Simulation summary

BaSrTi2O6 in Fm-3m was studied in PW91, where its formation energy equals -3.40 eV/atom.

cobalt aluminide in Imma was studied in PBE, where its formation energy equals -0.27 eV/atom. In experiments on CoAl (Pm-3m), the formation enthalpy is -26.4 kcal/mol (298 K).

ordered PbZr0.5Ti0.5O3 in Amm2 was studied in PBE (remark: doubtful: it includes the strain energy of another functional's geometry), where its formation energy equals -2.37 eV/atom.

Within r2SCAN, TaWCo6 in P4/mmm is found to have a formation energy of 0.03 eV/atom.

Within LDA, MoReS3Se in P3m1 (remark: doubtful: it includes the strain energy of another functional's geometry) is found to have a formation energy of -0.66 eV/atom.

Within PBE, the Mg-Au compound MgAu in R-3m (remark: doubtful: it relaxed to a cell whose proportions differ from the given one's by over 8%) is found to have a formation energy of -0.39 eV/atom.

SrNbO3 in Cmcm was studied in PBEsol, where its formation energy equals -2.85 eV/atom.

HfSiC2 in R3m was studied in PBEsol, where its formation energy equals -0.03 eV/atom.

Within TPSS, ordered Ge0.625Si0.375 in Pmm2 (remark: doubtful: it includes the strain energy of another functional's geometry) is found to have a formation energy of 0.04 eV/atom.

ordered MgS0.25Se0.25Te0.5 in I4/mmm was studied in LDA (remark: doubtful: it includes the strain energy of another functional's geometry), where its formation energy equals -1.12 eV/atom.

Within revPBE, VNi5Co4 in P4/mmm (remark: doubtful: it includes the strain energy of another functional's geometry) is found to have a formation energy of 0.10 eV/atom.

Al3B3N5As in Amm2 was studied in rev-vdW-DF2, where its formation energy equals -0.56 eV/atom.

the Lu-Sn compound Lu5Sn3 in P63/mcm was studied in PBEsol, where its formation energy equals -0.71 eV/atom.

potassium scandium hafnium oxide (KScHf2O6) in P4/mmm was studied in PBEsol, where its formation energy equals -3.03 eV/atom.

Within PET-OMat-S (machine-learned potential), NbW4 in C2/m is found to have a formation energy of -0.04 eV/atom.

Within PBE, GeSi2N4 in Cc is found to have a formation energy of -0.60 eV/atom.

Within PBEsol, ordered In0.5GaAl0.5S3 in Cm is found to have a formation energy of -0.65 eV/atom.

tungsten vanadium silicide (W3VSi8) in C2/m was studied in PBEsol, where its formation energy equals -0.47 eV/atom.

titanium dioxide in P42/nmc was studied in PBEsol, where its formation energy equals -3.05 eV/atom. When TiO2 (rutile, P42/mnm) is measured, the formation enthalpy is -944 kJ/mol, or -3.261 eV/atom (298 K).

Within r2SCAN, cobalt bismuth sulfide (Co3Bi2S2) in C2/m (remark: doubtful: it includes the strain energy of another functional's geometry) is found to have a formation energy of -0.18 eV/atom.

Within PET-OMAD-S (machine-learned potential), CdTiP2 in R3m is found to have a formation energy of -0.23 eV/atom.

Within MACE-MPA-0 (machine-learned potential), KS3Cl in R3m is found to have a formation energy of -0.31 eV/atom.

hafnium niobium sulfide (HfNb3S8) in I-42m was studied in PBE, where its formation energy equals -0.78 eV/atom.

Within PET-OMat-S (machine-learned potential), titanium vanadium tungsten nitride (TiV2WN4) in Pmm2 is found to have a formation energy of -1.16 eV/atom.

Within PET-MAD-S 1.6 (machine-learned potential), V6CN5 in P2/m is found to have a formation energy of -1.10 eV/atom.

the Fe-Co compound Fe4Co3 in R3 was studied in SevenNet-l3i5 (machine-learned potential), where its formation energy equals -0.09 eV/atom.

yttrium gallium aluminum nitride (YGa3Al4N8) in Pm was studied in PBE (remark: doubtful: it includes the strain energy of another functional's geometry), where its formation energy equals -1.10 eV/atom.

Within PBE, scandium cobalt silicide (Sc2Co3Si) in P63/mmc is found to have a formation energy of -0.61 eV/atom.

Within PBE, CZTS in Pmn21 is found to have a formation energy of -0.45 eV/atom. In experiments on Cu2ZnSnS4 (I-4), the formation enthalpy is -468 kJ/mol (at 298 K, by reaction calorimetry from simple sulphides).

Within rSCAN, β-silicon nitride (P63 before optimization) (remark: doubtful: it includes the strain energy of another functional's geometry) is found to have a formation energy of -1.34 eV/atom. When it is measured, the formation enthalpy is -828 kJ/mol (powder, 298.15 K, fluorine combustion calorimetry).

the Na-Bi compound NaBi2 in Fd-3m was studied in PET-OMAD-S (machine-learned potential), where its formation energy equals -0.18 eV/atom.

La2FeAlO6 in P4/mmm was studied in r2SCAN (remark: doubtful: it includes the strain energy of another functional's geometry), where its formation energy equals -3.15 eV/atom.